First-principles data

According to HSE06, Hg2P2Se6 (C2/c) has a calculated band gap of 1.90 eV.
According to HSE06, La2SnS4 (I-42d) has a calculated direct band gap of 2.65 eV.
At the PBE level, Ni6Mn3Se4S4 (R3m) shows a compression modulus of 86 GPa.
According to r²SCAN+rVV10, o'-P2O5 (Pnma) has a density of 2.98 g/cm3, an E_compound − E_competing phases of -256 meV/atom and a cohesive energy of 5.21 eV/atom. Measurements on P2O5 (Pnma) find a density of 2720 kg/m³, or 2.72 g/cm³ (layer form). Measurements on P4O10 (amorphous) find a cohesive energy of 1626.8 kcal/mol (298 K, thermochemical).
At the r2SCAN level, LuSBr (Pmmn) shows a density of 5.39 g/cm3 and an E_compound − E_competing phases of -18 meV/atom. Experiment gives it a density of 5.67 g/cm³ (FeOCl type, X-ray density).
According to PBE against the same mixture, MoSrRa2O6 (I4/m) (compare: mixture) has a ΔE_PBE vs. competing-phase mixture of -47 meV/atom.
At the r2SCAN level, CuY2Si3 (P6/mmm) shows a ΔHf of -0.79 eV/atom.
According to r2SCAN, Be3PdCa2 (R-3m) has a density of 3.61 g/cm3, a cohesive energy of 3.29 eV/atom and an electronic DOS g(EF) of 0.56 per eV per atom.
At the r2SCAN level, KNa5Nb2O8 (Pm) shows a ΔHf of -2.38 eV/atom.
At the the learned potential PET-OMATPES, at its own relaxed structure and not DFT's level, Al2NiZr (Cmcm) shows a volume V after geometry optimisation with a machine-learned force field of 15.63 A^3/atom, an E_f (MLIP energies, MLIP-relaxed geometries) of -0.667 eV/atom and a MLIP energy above competing phases (MLIP-relaxed structures) of 14 meV/atom.
According to HSE06, B2TeSe2 (Cmcm) has a calculated direct band gap of 1.65 eV.
At the r2SCAN level, UScO4 (I41/amd) shows a maximum atomic magnetic moment μ_max of 0.93 Bohr magnetons, a volume magnetization μ0M of 0.17 T and a FM stabilisation energy against the most favourable competing order of 4 meV per magnetic atom.
At the PBE level, Zr2Si (I4/mcm) shows a volume of 19.4 A^3/atom. Measurements on it find a volume of 19.29 Å³/atom (diffraction).
According to r2SCAN, stannite Cu2MnSnS4 (I-42m) has a calculated direct band gap of 0.42 eV. When it is measured, the band gap is 1.59 eV (stannite, direct).
According to r2SCAN, V2O2N (Cc) has a net spin moment of 0.60 Bohr magnetons per atom.
According to r²SCAN+U, Cs2NiPdF6 (I4/mmm) has a calculated direct band gap of 1.78 eV.
According to PBE, Ni2Hf3Sc (Fmm2) has a compression modulus of 116 GPa.
At the r2SCAN level, Al2CoFe (Fm-3m) (no spin) shows a density of 6.17 g/cm3, a cohesive energy of 4.47 eV/atom and an electronic DOS g(EF) of 0.54 per eV per atom.
At the r2SCAN level, EuCa4O5 (I4/mmm) shows a volume of 14.3 A^3/atom.
At the PBE level, Pb2Li2O5 (P21/m) shows a calculated band gap of 0.82 eV.
At the vdW-DF3-opt2 level, SbTeBr (P3m1) shows a ΔHf of -0.36 eV/atom.
According to r2SCAN, MnMgO3 ilmenite has a density of 4.39 g/cm3, an E_compound − E_competing phases of -6 meV/atom and a cohesive energy of 5.15 eV/atom.
At the PBE level, Si3B2N6 (P31m) shows a density of 3.20 g/cm3, an E_compound − E_competing phases of 289 meV/atom and a cohesive energy of 6.10 eV/atom.
At the r²SCAN+U level, NiAcO2F (I4/mcm) shows a net spin moment of 0.00 Bohr magnetons per atom.
According to PBE, NdTeBr (P4/nmm) has a density of 6.51 g/cm3 and an E_compound − E_competing phases of 77 meV/atom.
At the PBE level, OsNbAs (Pnma) shows a net spin moment of 0.00 Bohr magnetons per atom.
At the r2SCAN level, BeK2ICl3 (P21) shows a ΔHf of -1.84 eV/atom.
According to r2SCAN, VP2O7 (Fdd2) has a ΔHf of -2.40 eV/atom.
At the the Bethe-Salpeter equation (on r²SCAN's bands) level, KBBF (KBe2BO3F2) shows an Eb^BSE (lowest singlet exciton) of 1.416 eV, a first bright exciton energy above S1 of 650 meV and an energy of the lowest singlet exciton relative to the lowest triplet of 556.3 meV.
According to r2SCAN, LiBPO4F (Cc) has a ΔHf of -2.62 eV/atom.
At the r²SCAN+rVV10 level, Nd4Sb3 (I-43d) shows a compression modulus of 66 GPa.
At the HSE06 level, CsCuO (I4/mmm) shows a calculated band gap of 2.46 eV.